| Compound | Symmetry | System | Theory | Remark | Result | experiment |
|---|---|---|---|---|---|---|
| MnPTe₃ | - | sheet, -3% biaxial strain in its plane | DFT-LDA | - | net magnetization 0.31 Bohr magnetons per atom | - |
| Zr₄CN₃ | Pm3̄m | -2.4% biaxial strain in the (001) plane | DFT (PBE) | - | theoretical band gap 0.00 eV | - |
| ordered Ta₀.₅Nb₀.₅C | R3̄m | -0.75% uniaxial strain along [1-100] | DFT (r2SCAN) | - | electronic DOS in a window of about ±0.2 eV centered on the Fermi energy 0.320 states/eV per atom; average vF 7.874 10⁵ m/s | - |
| ordered Ge₀.₂₅Si₀.₇₅ | Fmm2 | - | hybrid DFT (HSE06) | - | theoretical band gap 0.69 eV | - |
| B3 aluminium antimonide | - | +1.6% uniaxial strain along [110], other dimensions held | PBE+D3(BJ) | - | minimum optical phonon frequency ω_min at the Γ point (imaginary modes negative) 310.2 cm-1 | - |
| SnGeSi₂O₈ | Cmm2 | -1.6% biaxial strain in the (100) plane | PBEsol+D3 | - | directionally averaged hole effective mass (harmonic mean) 1.359 m₀ | - |
| ZrMo2IrSi4 | Pm | - | PET-OMat-S (machine-learned potential) | - | compression modulus 184 GPa | - |
| Tl₂TeCl₆ | Fm3̄m | - | GLLB-SC | - | theoretical min. direct gap 3.745 eV | - |
| HfZrTi₂Se₈ | Pmm2 | - | DFT (r2SCAN) | doubtful: the average over energy may be far from the value at the Fermi level itself, and can even change the other way | electronic DOS in a window of about ±0.4 eV centered on the Fermi energy 0.246 states/eV per atom | - |
| Ti₂HfMoSi₄ | Pmm2 | - | r2SCAN+rVV10 | doubtful: it includes the strain energy of another functional's geometry | ΔHf -0.40 eV per atom | - |
| HgPbSe₂ | P3m1 | - | PBE+D3(BJ) | - | directionally averaged hole effective mass (harmonic mean) 0.519 m₀ | - |
| Sc₂InGaN₄ | Pmm2 | -0.5% biaxial strain in the (001) plane | DFT-LDA | doubtful | directionally averaged hole effective mass (harmonic mean) 0.592 m₀ | - |
| Co₂PtNi₂ | R3m | +3.6% biaxial strain in the (11-20) plane, other dimensions held | SevenNet-l3i5 (machine-learned potential) | - | E(ε) − E(0) 30.37 meV/atom; average in-plane stress (σxx + σyy)/2 (tensile > 0) 11.51 GPa | - |
| ordered AlSe₀.₅S₀.₅ | P6̄m2 | - | PBE+D4 | - | theoretical band gap 1.19 eV | - |
| Co3TiSi8 | Cmmm | at 4 GPa | DFT (PBE) | - | electronic DOS in a window of about ±0.4 eV centered on the Fermi energy 0.375 states/eV per atom | - |
| AuCuSn₂ | C2/m | - | DFT (PBE) | - | ΔHf -0.11 eV per atom | - |
| GaInO₃ | R32 | -0.75% uniaxial strain along [0001] | DFT (PBEsol) | - | electron band mass 0.18 m₀ | - |
| wurtzite gallium(III) antimonide | - | +0.5% biaxial strain in the (0001) plane | PBE0 | - | theoretical band gap 1.35 eV | GaSb (P63mc): band gap 0.84 eV (nanostructure, monochromated valence EELS onset) |
| TiVO₄ | Cmmm | +1% uniaxial strain along [001], other dimensions held | DFT (PBEsol) | - | net magnetization 0.17 Bohr magnetons per atom | - |
| CdZnSeTe | R3m | +1.6% biaxial strain in the (0001) plane, other dimensions held | DFT (PBE) | without LO-TO splitting | highest-frequency Γ mode without LO–TO splitting 189 cm-1 | - |
| Na₂MnO₃ | C2/m | - | DFT (PBE) | not the ground state | net magnetization 0.50 Bohr magnetons per atom | - |
| PbSnCdTe₃ | I4mm | - | DFT (r2SCAN) | - | electronic DOS in a window of about ±0.2 eV centered on the Fermi energy 0.113 states/eV per atom | - |
| ordered Si₀.₅Sn₀.₅ | R3m | - | DFT (PBE) | doubtful | electronic DOS in a window of about ±0.4 eV centered on the Fermi energy 0.144 states/eV per atom | - |
| MgLaTl | P6̄2m | +1.6% uniaxial strain along [11-20] | DFT (PBEsol) | - | lattice parameter a 7.762 Å; unit-cell parameter c 4.761 Å; crystallographic density Dx 7.304 g/cm3; average nearest-neighbor distance 3.106 Å; minimum first-shell distance around Mg 2.991 Å; longest Mg bond length in the first coordination shell 3.756 Å | unstrained MgLaTl (P-62m): a = 7.813, c = 4.778 Å (diffraction) |
| NbVO₄ | Cmmm | - | DFT (PBE) | not the ground state | net magnetization 0.00 Bohr magnetons per atom | - |
| Cu3AsS4 | Pmn21 | +1.6% biaxial strain in the (001) plane, other dimensions held | DFT (r2SCAN) | - | average nearest-neighbor distance 2.272 Å; minimum first-shell distance around S 2.251 Å; longest S bond length in the first coordination shell 2.337 Å | - |
| Pb2ScTaO6 | P4/mmm | - | GW (G0W0@PBE) | doubtful: the step to a band edge, which was taken from another method's bands, may not hold here | theoretical band gap 2.58 eV | - |
| WMo₂N₃ | P3̄m1 | - | DFT (PBEsol) | - | lattice parameter a 2.830 Å; unit-cell parameter c 17.05 Å; crystallographic density Dx 11.73 g/cm3; average nearest-neighbor distance 2.161 Å | - |
| SrMo₂Cr₂O₉ | I4/mmm | - | PBE+U | - | ΔHf -2.25 eV per atom | - |
| Na₃Ag₂ | P4/mmm | at 2 GPa | SCAN | - | electronic DOS in a window of about ±0.2 eV centered on the Fermi energy 0.249 states/eV per atom | - |
| In₃NPAs | Imm2 | +6.75% shear strain between [010] and [001] | DFT (PBEsol) | - | average nearest-neighbor distance 2.392 Å; minimum first-shell distance around As 2.561 Å; longest As bond length in the first coordination shell 2.608 Å | - |
| SrTiNi₂Zn | Amm2 | +1% biaxial strain in the (001) plane | DFT (r2SCAN) | - | lattice parameter a 3.269 Å; lattice parameter b 3.809 Å; unit-cell parameter c 14.90 Å; crystallographic density Dx 5.697 g/cm3; average nearest-neighbor distance 2.484 Å; minimum first-shell distance around Sr 3.016 Å | - |